{"compound": "Ba5In6O14(221) surface", "space_group": "Cmc21, orthorhombic", "method": "DFT-r2SCAN", "remark": "perhaps lowered by a distortion", "E_surf [J m-2]": 0.81}
{"compound": "Pb7GeO16", "space_group": "Immm, orthorhombic", "method": "Boltzmann equation in r2SCAN", "r2SCAN BTE coherent share of κ_lat at 300 K [%]": 11.00, "mean ratio of phonon line width to phonon frequency at 300 K (DFT-BTE, r2SCAN) [%]": 2.70}
{"compound": "Pt2ZnGa(111) surface", "space_group": "Fm-3m, cubic", "method": "r2SCAN+rVV10", "remark": "perhaps lowered by a distortion", "E_surf [J m-2]": 1.46}
{"compound": "Pb3SnO8", "space_group": "Immm, orthorhombic", "method": "Boltzmann equation in r2SCAN", "r2SCAN BTE coherent share of κ_lat at 300 K [%]": 2.49, "mean ratio of phonon line width to phonon frequency at 300 K (DFT-BTE, r2SCAN) [%]": 1.52}
{"compound": "orthorhombic molybdenum nickel boride", "method": "anisotropic Eliashberg theory in r2SCAN", "Tc (anisotropic Eliashberg, r2SCAN, any SOC correction included) [K]": 0.0}
{"compound": "SrAgTeF", "space_group": "P4/nmm, tetragonal", "method": "AMSET without the carriers' screening of phonons (r2SCAN's bands fitted to HSE06's, with spin-orbit coupling)", "AMSET-calculated hole mobility μh at 900 K [cm² V⁻¹ s⁻¹]": 4, "AMSET-calculated p-type power factor maximized over carrier concentration at 900 K [μW/(cm K²)]": 5.4, "Seebeck coefficient calculated with AMSET at 900 K and a hole concentration of 10¹⁹ cm⁻³ [μV K⁻¹]": 430, "figure of merit zT at 900 K and optimal hole doping, using an assumed value of κl": 0.30, "hole mobility μh at 900 K along the second-highest-mobility axis (AMSET) [cm² V⁻¹ s⁻¹]": 6, "hole POP scattering rate at 900 K (undoped crystal) [per ps]": 548.2}
{"compound": "CuMg2InSe4", "space_group": "Cm", "system": "(010) surface", "method": "r2SCAN+rVV10", "E_surf [J m-2]": 0.56}
{"compound": "Ga2As2Te5(001) surface", "space_group": "C2/m, monoclinic", "method": "r2SCAN+rVV10", "E_surf [J m-2]": 0.15}
{"compound": "Sc2TeS2", "space_group": "Immm, orthorhombic", "method": "strained cells' levels (r2SCAN, without spin-orbit coupling)", "hole deformation potential [eV]": 3.6}
{"compound": "Zn3Mn9O16", "space_group": "P-4m2", "method": "r2SCAN, with HSE06's ε∞", "maximum thickness-mode coupling k_t² for longitudinal bulk acoustic waves [%]": 0.0, "piezoelectric voltage coefficient g33 along the direction of its maximum [mV m/N]": 4.7, "highest thin-film figure of merit for energy harvesting (e31,f²/ε) [GPa]": 0.0, "highest piezoelectric coupling k² for thickness-shear vibration [%]": 0.1}
{"compound": "2H-tungsten ditelluride", "method": "G₀W₀@r2SCAN (with r2SCAN's spin-orbit coupling added)", "calculated spin-orbit-corrected G0W0 minimum direct gap [eV]": 1.08, "calculated minimum direct gap minus fundamental gap from G0W0 with spin-orbit coupling [eV]": 0.04}
{"compound": "K3BrCl2", "space_group": "Immm, orthorhombic", "method": "BSE on r2SCAN", "X-ray linear dichroism (XLD) at the chlorine K edge [Mb]": 0.02, "redshift of the first chlorine K-edge peak from the conduction band onset by the Bethe-Salpeter equation [eV]": 0.3}
{"compound": "TaNi5", "space_group": "Cmmm", "method": "r2SCAN+rVV10", "formation energy from the elements [eV per atom]": -0.20}
{"compound": "Ag3PS4 (silver thiophosphate)", "space_group": "Pmn21, orthorhombic", "system": "(101) slab", "method": "r2SCAN+rVV10", "E_surf [J m-2]": 0.44}
{"compound": "t-zirconium dioxide", "experiment": "density 6.1 g/cm³ (tetragonal, high-temperature form); ZrO2 (monoclinic, P21/c): cohesive energy 7.63 eV per atom (atomization enthalpy at 298 K, thermochemical cycle)", "method": "DFT-r2SCAN", "calculated density [g/cm3]": 6.03, "E_compound − E_competing phases [meV atom⁻¹]": 27, "cohesion energy [eV per atom]": 7.51}
{"compound": "double perovskite barium magnesium tungstate", "method": "r2SCAN+rVV10", "calculated band gap [eV]": 3.32}
{"compound": "Mn2VO5", "space_group": "Pnma, orthorhombic", "method": "DFT-HSE06", "calculated band gap [eV]": 1.60}
{"compound": "Hf2ZrC2", "space_group": "R-3m, rhombohedral", "method": "the Boltzmann equation for a metal (on r2SCAN's electron-phonon coupling, with PBEsol's spin-orbit correction)", "r2SCAN electron mean free path at 300 K, including any spin-orbit correction [nm]": 7.3, "resistivity due to phonon scattering at 300 K, calculated with the r2SCAN functional and any correction for spin-orbit interaction [μΩ cm]": 27.62, "r2SCAN resistivity of a square wire of width 8 nm at 300 K, including any spin-orbit correction [μΩ cm]": 41.7, "electron transport relaxation time τtr at 300 K (Drude model, r2SCAN, incl. any SOC correction) [fs]": 14.1, "resistivity along the most resistive direction divided by that along the least resistive (r²SCAN, any spin-orbit correction included)": 1.47, "ρph(300 K) along the best-conducting direction (r2SCAN, SOC-corrected where applicable) [μΩ cm]": 24.69}
{"compound": "K3GaS3", "space_group": "P21/c, monoclinic", "method": "DFT-r2SCAN", "volume per atom [Å³ per atom]": 27.9}
{"compound": "Lu2O3 (lutetia)", "space_group": "Ia-3, cubic", "experiment": "band gap 5.8 eV (cubic)", "method": "an optimally tuned hybrid with spin-orbit coupling", "calculated band gap [eV]": 6.26}
{"compound": "Na3SbO4 (sodium orthoantimonate)", "space_group": "P2/c, monoclinic", "method": "PBEsol, with the gap widened to HSE06's", "high-frequency dielectric constant with the band gap corrected to the HSE06 value": 2.9, "static dielectric constant with the band gap corrected to the HSE06 value": 9.7}
{"compound": "CuZn2GaTe4", "space_group": "I-42m, tetragonal", "method": "DFT-HSE06", "calculated smallest direct gap [eV]": 1.70}
{"compound": "NiSb2O4", "space_group": "P42/mbc", "method": "r2SCAN+U", "calculated density [g/cm3]": 5.75, "E_compound − E_competing phases [meV atom⁻¹]": -28}
{"compound": "SrThN2", "space_group": "R-3m", "method": "DFT-r2SCAN", "bulk modulus K [GPa]": 124}
{"compound": "CaSc2Te4", "space_group": "P2/m, monoclinic", "method": "DFT-r2SCAN", "r2SCAN-BTE phonon thermal conductivity at 300 K, maximised over all directions [W/m-K]": 4.89}
{"compound": "Pd4Au3", "space_group": "R-3m, rhombohedral", "method": "DFT-r2SCAN", "modulus of rigidity [GPa]": 35, "Young's modulus of elasticity [GPa]": 98}
{"compound": "Cd2Si2AsP3(101) surface", "space_group": "C2, monoclinic", "method": "r2SCAN+rVV10", "E_surf [J m-2]": 0.92}
{"compound": "In3AlP4", "space_group": "P-43m, cubic", "system": "temperature: 900, bands: hse06, doping: 19", "method": "Boltzmann transport at a constant relaxation time (r2SCAN's bands fitted to HSE06's, with spin-orbit coupling)", "n-type Seebeck coefficient S (10¹⁹ cm⁻³, 900 K, CRTA) [μV K⁻¹]": -260, "conductivity effective mass m*c for 10¹⁹ cm⁻³ n-type doping at 900 K [m0]": 0.25, "Nv*K* (n-type, 10¹⁹ cm⁻³, 900 K)": 1.0, "power factor S²σ at optimal electron doping at 900 K for a relaxation time of 10 fs [μW/(cm K²)]": 88.3, "doping-optimised n-type power factor along the most favourable axis at 900 K for a 10 fs scattering time [μW/(cm K²)]": 88.3, "peak σS² along the most favorable axis relative to σS² along the least favorable axis at equal n-type doping (900 K)": 1.0}
{"compound": "Hf3SnO8", "space_group": "P1, triclinic", "experiment": "Hf3SnO8 (alloy, Pbcn): linear thermal expansion coefficient 4 10⁻⁶/K (303 to 1073 K, approximate mean over 30 to 800 degC)", "method": "DFT-PBEsol", "mean linear thermal expansion coefficient at 300 K (full QHA, PBEsol) [ppm/K]": 5.3, "degree of cancellation of the positive part of the thermal expansion by negative-γ phonon modes at 300 K with the PBEsol functional [%]": 1, "minimum principal thermal expansion coefficient at 300 K (PBEsol) [ppm/K]": 0.1, "PBEsol maximum directional coefficient of thermal expansion α_max at 300 K [ppm/K]": 12.6}
{"compound": "HfW2O8", "space_group": "C2/c", "method": "DFT-HSE06", "calculated smallest direct gap [eV]": 4.86}
{"compound": "Sc3AuN", "space_group": "Imma, orthorhombic", "method": "DFT-r2SCAN", "calculated density [g/cm3]": 6.82, "E_compound − E_competing phases [meV atom⁻¹]": -31, "cohesion energy [eV per atom]": 5.39, "D(EF) [per eV per atom]": 0.73}
{"compound": "Tl2Mn3F8", "space_group": "C2/m, monoclinic", "method": "r2SCAN+U", "modulus of rigidity [GPa]": 10, "Young's modulus of elasticity [GPa]": 27}